{"formula": "tetragonal Fe₃CoAl₄", "sg": "P4/mmm", "xc": "r2SCAN", "V/N [Å3/atom]": 12.2}
{"formula": "orthorhombic Ag₂HgSI₂", "sg": "Cmc2₁", "observed": "volume = 30.60 Å³/atom (diffraction)", "xc": "HSE06+D3", "V/N [Å3/atom]": 29.9}
{"formula": "monoclinic LiSr₂ReN₄", "sg": "P2₁/m", "xc": "r2SCAN+rVV10", "V/N [Å3/atom]": 14.7}
{"formula": "orthorhombic KInSe₂", "sg": "Fdd2", "observed": "KInSe2 (C2/c): volume = 31.17 Å³/atom (diffraction)", "xc": "r2SCAN+rVV10", "V/N [Å3/atom]": 31.4}